Calculated properties

| crystal | symmetry | case | lab value | theory | remark | result |
|---|---|---|---|---|---|---|
| orthorhombic Sn6TeSe | Pmm2 | -0.8% (010) biaxial strain | - | GGA-PBEsol | - | longest distance from Sn to its first shell of neighbours 3.101 Å; strain normal to the (010) plane 0.333 % |
| CuAlTe2 | Pmn21 | - | - | HSE | doubtful: it includes the strain energy of another functional's geometry | formation energy -0.43 eV/atom |
| K2NiF4-type Ca2GeO4 | I4/mmm | -0.75% biaxial strain in the (100) plane | - | DFT-LDA | - | hole mass (harmonic mean over directions) 1.217 m_e |
| orthorhombic B6NP5 | Pmm2 | - | - | r²SCAN | - | formation energy -0.42 eV/atom |
| tetragonal CdTeMoO6 | P-421m | uniaxial [110] strain of +3% | unstrained CdTeMoO6 (tetragonal, P-421m): band gap = 3.59 eV | rVV10 | - | calculated band gap 2.89 eV |
| C14H16Ag2N6O8 | P-1 | at 2 GPa | C14H16Ag2N6O8 (P-1) at ambient pressure: volume = 9.93 Å³/atom (173 K, diffraction) | r2SCAN+D3(BJ) | - | volume 8.9 Å³/atom |
| TiGeO4 | P-4m2 | - | - | SCAN | - | electron effective mass 0.39 m_e |
| CrRu4 | I4/m | - | - | MACE-MPA-0 (machine-learned potential) | - | lowest optical phonon at the zone centre (negative if imaginary) 135.2 cm⁻¹ |
| Cr2HfZr2S8 | C2/m | - | - | DFT-LDA | doubtful: it includes the strain energy of another functional's geometry | formation energy -1.31 eV/atom |
| rhombohedral Ba4BiO6 | R-3c | - | - | GGA-PBEsol | - | formation energy -2.27 eV/atom |
| orthorhombic FeCo3Pd | Imm2 | - | - | GGA-PBEsol | - | volume 11.5 Å³/atom |
| tetragonal MnNi5P | P4/mmm | - | - | MACE-MPA-0 (machine-learned potential) | - | formation energy -0.30 eV/atom |